CeB6 (Pm-3m): calculated and measured properties

C44. Calculations give 72.44 GPa with PBE, 78.3 GPa with vdW-DF3-opt2, 70.8 GPa with revPBE, 72.7 GPa with AM05, 78.6 GPa with LDA, 76.5 GPa with optB86b-vdW, 83.08 GPa with r²SCAN, 73.2 GPa with rVV10, 86.8 GPa with vdW-DF2, 73.3 GPa with PBEsol, 53.63 GPa with MACE-MPA-0 (machine-learned potential), 75.4 GPa with revPBE+D3, 76.8 GPa with BLYP and 74.3 GPa with vdW-DF-cx. In the lab it is 78 GPa (experiment of Nakamura et al. 1994), 81 GPa (single crystal, 200 K, ultrasonic) and 79 GPa (CsCl-type).

Formation energy. Calculations give -0.557 eV/atom with SCAN, -0.582 eV/atom with B3LYP, -0.497 eV/atom with LDA, -0.589 eV/atom with HSE06, -0.518 eV/atom with PBE+D3, -0.496 eV/atom with PBEsol, -0.583 eV/atom with r²SCAN+D3, -0.517 eV/atom with rev-vdW-DF2, -0.587 eV/atom with PBE0, -0.516 eV/atom with PBE, -0.518 eV/atom with revPBE, -0.585 eV/atom with r²SCAN, -0.635 eV/atom with r²SCAN0 and -0.507 eV/atom with vdW-DF-cx. In the lab it is -81 kcal/mol, or -0.502 eV/atom (formation enthalpy, 298 K).

Lattice constant a. Calculations give 4.126 Å with HSE06, 4.09 Å with PBEsol, 4.112 Å with r²SCAN+D3, 4.153 Å with LAK, 4.155 Å with BLYP, 4.14 Å with revPBE, 4.125 Å with PBE0, 4.125 Å with r²SCAN0, 4.119 Å with SCAN, 4.117 Å with PBE, 4.127 Å with r²SCAN, 4.112 Å with optB86b-vdW, 4.057 Å with LDA and 4.114 Å with MS2. In the lab it is 4.14 Å (CaB6 type (D21)), 4.141 Å (cubic hexaboride), 4.141 Å (298 K, diffraction) and 4.141 Å (CaB6 type, single crystal, slightly off-stoichiometric, mean Ce0.99B6 or CeB5.84, X-ray diffraction).